DFT-PBEsol run on BaSrTi2O6 (P4mm) finished: cell parameter a = 3.929 Å, c-axis length = 7.944 Å, ρ_calc = 5.642 g cm⁻³, mean distance to the closest neighbouring atom = 2.079 Å, shortest bond length from Sr to its first coordination sphere = 2.688 Å, largest Sr–ligand distance in the first coordination shell = 2.805 Å
GLLB-SC run on lithium phosphide (Li3P) (No. 191) finished: direction-averaged hole mass mh (harmonic mean) = 0.765 m_e
DFT (r2SCAN) run on Ba2SrTi3O9 (No. 123), uniaxial strain ∥ [001]: -1% finished: atomic volume = 12 Å^3/atom
DFT (LDA) run on InSbSe2Te (No. 160) finished: atomic volume = 27 Å^3/atom
r2SCAN+rVV10 run on IrPtSi2 (No. 31) (remark: doubtful: it includes the strain energy of another functional's geometry) finished: formation energy = -0.8 eV per atom
DFT-PBE run on AuAg2In3 (No. 42) (remark: doubtful) finished: near-Fermi-level density of states (DOS, window half-width ≈ 0.2 eV) = 0.305 states/eV per atom
PET-OMat-S (machine-learned potential) run on ZrWTe8 (No. 89) finished: lowest Γ-point phonon frequency excluding acoustic modes (imaginary reported as negative) = 63.55 cm⁻¹
SCAN run on In2SeS (P-6m2) finished: calculated E_gap = 0.7 eV
DFT-PBE run on Hf4CN3 (No. 221) finished: atomic volume = 12 Å^3/atom
DFT-PBE run on WMoS2Te2 (No. 187), at 6 GPa (remark: doubtful: the gap is so narrow that the bands may be crossed or inverted) finished: calculated direct band gap = 0.419 eV
DFT-PBE run on CoCu (No. 12), under +3.38% shear between [001] and [010] finished: calculated E_gap = 0.0 eV
DFT (r2SCAN) run on CdZrCSe (No. 156), uniaxial strain ∥ [0001]: -1% finished: atomic volume = 23 Å^3/atom
PET-OMat-S (machine-learned potential) run on MnNiAl (No. 194), uniaxial strain ∥ [1-100]: +2% finished: atomic volume = 13 Å^3/atom
PBE+U run on gadolinium titanate (Gd2Ti2O7) (No. 227) finished: formation energy = -3.7 eV per atom; vs expt.: formation enthalpy -3823 kJ/mol, or -3.602 eV/atom (high-temperature oxide melt solution calorimetry)
TPSS run on rock-salt rubidium iodide (No. 225), at 1 GPa (remark: doubtful: it includes the strain energy of another functional's geometry) finished: enthalpy relative to the P63/mmc phase = -19.55 meV per atom
GW (G₀W₀@PBE) run on A-lanthanum oxide, +1% (0001) biaxial strain finished: calculated direct band gap = 5.603 eV; vs expt.: La2O3 (C-form, Ia-3): optical gap 5.6 eV (film, onset of strong absorption, UV absorption edge)
MACE-MPA-0 (machine-learned potential) run on ScSi2NbO8 (No. 119), -1.2% (110) biaxial strain finished: atomic volume = 11 Å^3/atom
DFT-PBEsol run on cesium silver bismuth bromide (Cs2AgBiBr6) (No. 225), uniaxial strain ∥ [111]: -2.25% finished: direction-averaged hole mass mh (harmonic mean) = 0.344 m_e, strain-induced change in total energy = 1.153 meV per atom, axial stress under uniaxial loading (tensile positive) = -0.453 GPa
DFT-PBE run on SrGa3 (No. 221) finished: Voigt–Reuss–Hill shear modulus = 26.55 GPa, VRH-averaged elastic modulus E = 64.53 GPa, single-crystal elastic constant C11 = 66.28 GPa, single-crystal elastic constant C12 = 23.53 GPa, single-crystal elastic constant C44 = 30.69 GPa, Poisson's ratio νH in the Hill approximation = 0.215
DFT-PBEsol run on Sr2ZnReO6 (No. 225) finished: formation energy = -2.4 eV per atom
SCAN run on LiFeS2O8 (No. 12), at 2 GPa finished: magnetic moment per atom = 0.4 μB per atom
DFT-PBEsol run on MgZnO2 (No. 46), uniaxial strain ∥ [010]: +2.25% finished: cell parameter a = 6.474 Å, unit cell dimension b = 6.571 Å, c-axis length = 8.969 Å, ρ_calc = 4.237 g cm⁻³, mean distance to the closest neighbouring atom = 1.973 Å, shortest bond length from O to its first coordination sphere = 1.965 Å
SevenNet-l3i5 (machine-learned potential) run on InBN2 (No. 187) (remark: doubtful: it includes the strain energy of another functional's geometry) finished: formation energy = 1.1 eV per atom
MACE-MPA-0 (machine-learned potential) run on GaAlP2 (No. 160) finished: atomic volume = 21 Å^3/atom
DFT (r2SCAN) run on Pb2CGe (No. 8) finished: formation energy = 0.9 eV per atom
PET-MAD-S 1.6 (machine-learned potential) run on Ga5P2As2Sb (No. 44) (remark: without LO-TO splitting) finished: highest Γ-point phonon frequency = 354 cm⁻¹
SevenNet-0 (machine-learned potential) run on Cu2MgSiO4 (No. 164) finished: lowest Γ-point phonon frequency excluding acoustic modes (imaginary reported as negative) = -62.05 cm⁻¹
MACE-MPA-0 (machine-learned potential) run on cadmium metastannate (CdSnO3) (No. 12), -0.8% (100) biaxial strain finished: atomic volume = 14 Å^3/atom
DFT (r2SCAN) run on MgZnFe2F10 (C2) (remark: not the ground state) finished: formation energy = -2.8 eV per atom
hybrid DFT (HSE06) run on SnTeSe, freestanding sheet, lattice fixed to that of WTeSe finished: calculated E_gap = 0.0 eV
DFT-PBEsol run on Gd2SiMoO8 (No. 82) finished: highest spin magnetic moment among all atomic sites = 6.787 μB
GFN1-xTB (tight binding) run on wurtzite boron nitride, uniaxial strain ∥ [1-100]: +1% finished: calculated E_gap = 9.4 eV; vs expt.: unstrained BN (hexagonal, P63/mmc): band gap 5.97 eV (single crystal)